Computed values

With GGA-PBEsol, we obtain for a (010) slab of CrLiGe2O6 (C2/c, monoclinic) (8.5 Å thick film) an E_vac − E_VBM of 4.79 eV.
With N12, we obtain for a (11-20) slab of AlInSbAs (P3m1, trigonal) (4.3 Å thick film) an E_vac − E_VBM of 5.03 eV.
With HISS, we obtain for a (100) slab of Al3B2As5 (Imm2, orthorhombic) (3.7 Å thick film) an E_vac − E_VBM of 6.24 eV.
With r2SCAN+D3(BJ), we obtain for a (010) slab of Ga2AlLi3O6 (Cm, monoclinic) (13.8 Å thick film) an E_vac − E_VBM of 6.13 eV.
With HISS, we obtain for a (100) slab of LiKS (P4/nmm, tetragonal) (8.5 Å thick film) an E_vac − E_VBM of 4.81 eV.
Calculations on a (010) slab of Ga2HgSe2 (C2/m, monoclinic) (3.7 Å thick film) with HSE yield an E_vac − E_VBM of 5.33 eV.
With vdW-DF3-opt1, we obtain for a (11-20) slab of Zn3BeSe4 (R3m, rhombohedral) (9.7 Å thick film) an E_vac − E_VBM of 5.88 eV.
Calculations on a (101) slab of Zn2GeTe4 (I-42m, tetragonal) (16.0 Å thick film) with r²SCAN yield an E_vac − E_VBM of 5.41 eV.
With r²SCAN, we obtain for a (11-20) slab of AlZnSbTe (R3m, rhombohedral) (6.5 Å thick film) an E_vac − E_VBM of 5.31 eV.
With r²SCAN, we obtain for the (11-20) surface of SrIrCoO6 (P312) (10.1 Å film) (remark: doubtful) an E_vac − E_VBM of 6.19 eV.
Calculations on a (100) slab of Zn4CdS3Se2 (I-4m2, tetragonal) (7.8 Å thick film) with vdW-DF2 yield an E_vac − E_VBM of 5.83 eV.
With vdW-DF3-opt1, we obtain for a sheet of InGa3Se3S an E_vac − E_VBM of 6.14 eV.
With HSEsol, we obtain for a nanosheet of Hf2S3Se (P-3m1, trigonal) (layer number N = 1) an E_vac − E_VBM of 6.69 eV.
With r²SCAN, we obtain for the (010) surface of Sc2Ge2Se5 (Cm) (8.2 Å film) an E_vac − E_VBM of 5.25 eV.
Calculations on a (010) slab of LaCO (C2/m, monoclinic) (4.0 Å thick film) with DFT-LDA yield an E_vac − E_VBM of 5.19 eV.
With HSE, we obtain for the (100) surface of GaAl2P2Sb (I-4m2) (10.0 Å film) an E_vac − E_VBM of 5.25 eV.
Calculations on the (010) surface of MgCd2O3 (Cc) (5.2 Å film) with HSE yield an E_vac − E_VBM of 6.38 eV.
Calculations on the (100) surface of YAl3O6 (C2/c) (9.6 Å film) with HSE12s yield an E_vac − E_VBM of 6.15 eV.
Calculations on a (100) slab of NbAsO5 (P4/n, tetragonal) (13.2 Å thick film) with optB86b-vdW yield an E_vac − E_VBM of 7.98 eV.
Calculations on a nanosheet of SnZrS4 (Cm, monoclinic) (layer number N = 1) with r2SCAN+D3(BJ) yield an E_vac − E_VBM of 6.92 eV.
With PBEsol+D3(BJ), we obtain for a (010) slab of Ag2ClBr (Fmm2, orthorhombic) (11.8 Å thick film) an E_vac − E_VBM of 6.05 eV.
With HISS+SOC, we obtain for a (001) slab of Rb2SbF5 (Cmcm, orthorhombic) (6.8 Å thick film) an E_vac − E_VBM of 7.13 eV.
Calculations on a (010) slab of Al5NAs4 (Cm, monoclinic) (7.7 Å thick film) with HSE yield an E_vac − E_VBM of 5.80 eV.
Calculations on the (110) surface of Ba2Ta2O7 (C2/m) (18.6 Å film) with HSE yield an E_vac − E_VBM of 7.09 eV.
With DFT-LDA, we obtain for a nanosheet of PtSnSSe3 (Cm, monoclinic) (2 monolayers) (remark: doubtful) an E_vac − E_VBM of 5.85 eV.
With HSE, we obtain for a (010) slab of IrTiGe (Pnma, orthorhombic) (7.9 Å thick film) an E_vac − E_VBM of 4.64 eV.
Calculations on a (11-20) slab of PdPtSrO6 (P312, trigonal) (5.2 Å thick film) with mBEEF yield an E_vac − E_VBM of 6.79 eV.
In the lab, ZrSe2 (P-3m1) shows an ionisation energy of 6.12 eV (single crystal, (001) face, photoemission). Calculations on a nanosheet of ZrSe2 (R-3m, rhombohedral) (3 monolayers) with r2SCAN+D3(BJ) yield an E_vac − E_VBM of 5.95 eV.
With vdW-DF-cx, we obtain for a nanosheet of W2S3Se (P2_1/m, monoclinic) (2 monolayers) an E_vac − E_VBM of 5.02 eV.
Calculations on a (11-20) slab of RhCsSe2 (P-3m1, trigonal) (11.6 Å thick film) with HISS yield an E_vac − E_VBM of 3.69 eV.
With r2SCAN+SOC, we obtain for the (110) surface of chalcopyrite ZnSnN2 (I-42d) (6.7 Å film) an E_vac − E_VBM of 5.59 eV.
With r²SCAN, we obtain for a (100) slab of KNOF2 (Pnma, orthorhombic) (13.8 Å thick film) an E_vac − E_VBM of 7.16 eV.